According to PBE, PbCdSeTe in R3m (at 6 GPa) has a lowest optical phonon at the zone centre (negative if imaginary) of 73.20 cm⁻¹.
According to PBE+D3(BJ), SbB5P6 in Amm2 (in the unit cell of AlB5P6) has a mean distance to the nearest neighbour of 1.874 Å and a mean distance from the Sb site to its 3 nearest neighbours of 2.289 Å.
At the HSE06 level, 2H-CuInO2 (biaxially strained by +1.6% in the (11-20) plane) shows a calculated band gap of 1.4 eV.
According to LDA, ZrTiGe2 in P-6m2 (started as P3m1) has a formation energy of -0.7 eV/atom.
According to PBEsol, KBiTi2O6 in Amm2 (on the lattice of KBiHf2O6) has an electron effective mass of 1.00 m_e.
At the PBE level, LiAlS2 in P3m1 shows a formation energy of -1.1 eV/atom.
At the LDA level, FeNi4S8 in R-3m shows a magnetic moment of 0.2 μB/atom.
At the PET-OMat-S (machine-learned potential) level, TaCr5N6 in P-6m2 shows a shear modulus (Hill average) of 179.1 GPa, a Young's modulus (Hill average) of 458.9 GPa, an elastic constant C11 of 581.0 GPa, an elastic constant C12 of 214.3 GPa, an elastic constant C13 of 182.5 GPa and an elastic constant C33 of 857.5 GPa.
According to rev-vdW-DF2, CrAlO2Cl2 in Pmm2 (+3% strain applied along the [010] axis) has a calculated band gap of 1.1 eV.
At the LDA level, Al2TaNbO8 in Cm shows a hole mass (harmonic mean over directions) of 2.822 m_e.
According to WC, AlAs (biaxially strained by +1% in the (111) plane) has a calculated smallest direct gap of 1.467 eV. Measurements on unstrained AlAs (F-43m) find a smallest direct gap of 2.9 eV (300 K).
At the PET-MAD-S 1.6 (machine-learned potential) level, LiSbSe2 in Cm shows a highest zone-centre vibration of the computed cell of 241.8 cm⁻¹.
According to PBEsol, Mg2SnGeN4 in Pc (-1% biaxial strain in the (001) plane) has a lattice constant a of 5.277 Å, a lattice constant b of 5.655 Å, a lattice constant c of 8.597 Å, a density of 4.845 g/cm³, a mean distance to the nearest neighbour of 1.936 Å and a shortest distance from N to its first shell of neighbours of 1.860 Å.
According to PET-OMat-S (machine-learned potential), Mo6NiS8 in R-3 (at 8 GPa) has a volume of 16 Å³/atom.
According to GW (G0W0 from PBEsol), Ga3P2Sb in I-4m2 (biaxially strained by -4.5% in the (110) plane) has a calculated band gap of 0.8 eV. Experiment gives Ga3P2Sb (alloy, F-43m) a band gap of 1.7 eV (film, spectroscopic ellipsometry).
According to PBE+D3, ordered Cd0.5Zn0.5Te in P-4m2 has a volume of 32 Å³/atom.